First-principles data

| formula | space group | case | method | remark | net spin moment [μB per atom] | measured |
|---|---|---|---|---|---|---|
| S₆SnTiV | Cm, No. 8 | 2D slab, 1L | PBE+D3(BJ) | - | 0.1 | - |
| CoRuSi₂ | P2₁, No. 4 | - | optB88-vdW | - | 0.2 | - |
| Co₃Fe₂Pt | Pmm2, No. 25 | - | PBEsol | - | 1.7 | - |
| hcp Co(0001) | - | 9.9 Å thick film | PBEsol | - | 1.6 | - |
| BiMn(11-20) | P6₃/mmc, No. 194 | 6.3 Å thick film | WC | - | 1.8 | - |
| FeNi(110) | P4/mmm, No. 123 | 3.4 Å thick film | PBE | - | 1.8 | - |
| InTiAs2 | P3m1 | - | PBE | - | 0.2 | - |
| Ni | Fm-3m | (111) surface, 8.0 Å film | PBE | - | 0.7 | - |
| F₄V | P2₁/c, No. 14 | - | LDA | - | 0.2 | - |
| MnTe | P63/mmc | (11-20) surface, 8.3 Å film | PBEsol | not the ground state | 1.9 | - |
| CoPt | P2/m, No. 10 | - | PBEsol | - | 1.1 | CoPt (tetragonal, P4/mmm): saturation moment per atom 1.18 μB |
| CsCl-type CoSi(110) | - | 9.7 Å thick film | PBEsol | - | 0.2 | - |
| FeB-type BMn(001) | - | 8.1 Å thick film | vdW-DF-C09 | - | 0.7 | - |
| Ag | - | (0001) surface slab, ≈7 Å thick, Ag → Co substitution at the outermost Ag sites | RPBE | - | 1.2 | - |
| cubic EuO₃Ti | - | - | PBEsol | - | 1.4 | EuO3Ti (perovskite, slightly tetragonal at low temperature, I4/mcm): saturation moment per atom 1.346 μB (powder, SQUID magnetometry) |
| B₂CoFe | - | (010) surface slab, roughly 8 angstroms thick, using the ordered phase's crystallographic axes, outermost iron atoms replaced by manganese | RPBE | - | 0.5 | - |